DFT results

[r2SCAN] γ-Be₂(BO₃)F: shear modulus = 56 GPa, Young's modulus = 147 GPa
[a learned potential, Reuss's bound at 300 K, on a structure that the potential relaxed and DFT didn't] defect chalcopyrite CdIn₂Te₄: Reuss bulk modulus at 300 K by a learned potential = 29.8 GPa
[r2SCAN+rVV10] PaOF₃ [Cmcm]: bulk modulus = 52 GPa
[r2SCAN] Ca₃TlAs [Cmcm]: density = 4.17 g/cm³, cohesive energy = 3.06 eV/atom, states at Fermi level = 0.24 per eV per atom
[HSE06] CoS [F-43m]: theoretical band gap = 2.75 eV
[r2SCAN+U] KCoO₂ [P4₁2₁2]: volume = 15.8 Å³/atom [observed: KCoO2 (P4/nmm): volume = 14.36 Å³/atom (diffraction)]
[r2SCAN+U] MnVO₄ [Imma]: largest atomic moment = 3.28 μB, magnetisation = 0.00 T, lead of parallel spins over the best other order = -36 meV per magnetic atom
[r2SCAN] Tl₂Cu₂HfTe₄ [C222]: electronic permittivity by r2SCAN = 10.18
[derived from the RPA on formation and cohesion (on PBEsol's orbitals)] Be₂PN₃ [C222₁]: formation energy per N atom by the RPA = -2.13 eV
[r2SCAN+rVV10] HgCdAsI₂ [P2₁/c]: density = 6.86 g/cm³, energy above competing phases = 63 meV/atom, cohesive energy = 1.97 eV/atom
[PBE] InPS₄ [I-4]: density = 2.90 g/cm³, energy above competing phases = -9 meV/atom, cohesive energy = 3.38 eV/atom [observed: density = 3.16 g/cm³ (tetragonal)]
[HSE06] Sr₂PdH₄ [R3m]: theoretical band gap = 1.89 eV
[r2SCAN] LaSiP3 [P21/c]: volume = 22.1 Å³/atom
[r2SCAN] BN [P-6m2]: formation energy = -1.17 eV/atom [observed: BN (phase not stated): formation enthalpy = -254.4 kJ/mol (298 K)]
[r2SCAN+rVV10] Mg(HF)₂(BF₄)₂ [P2₁/c]: step in the vacuum level across a free layer = 0.00 eV
[r2SCAN] U3Ni6Si2 [Im-3m]: volume = 14.5 Å³/atom
[r2SCANh] LuInTeO₆ [P321]: volume = 12.7 Å³/atom
[r2SCANh] TlAcSe₂ [R-3m]: formation energy = -1.72 eV/atom
[r2SCAN+U] Fe₄O(BO₃)₃ [P3]: magnetic moment = 0.06 μB/atom
[HSE06] LiLu₂NbO₆ [R3]: volume = 12.8 Å³/atom
[r2SCAN] Rb₂Sn₂O₃ [R-3m]: density = 4.65 g/cm³, energy above competing phases = -62 meV/atom, cohesive energy = 3.93 eV/atom
[r2SCAN] KAgS [P6₃/mmc]: theoretical band gap = 0.79 eV
[r2SCAN] BaSeO₄ [Pnma]: magnetic moment = 0.00 μB/atom
[r2SCAN] YbIrAs [P-62m]: volume = 17.9 Å³/atom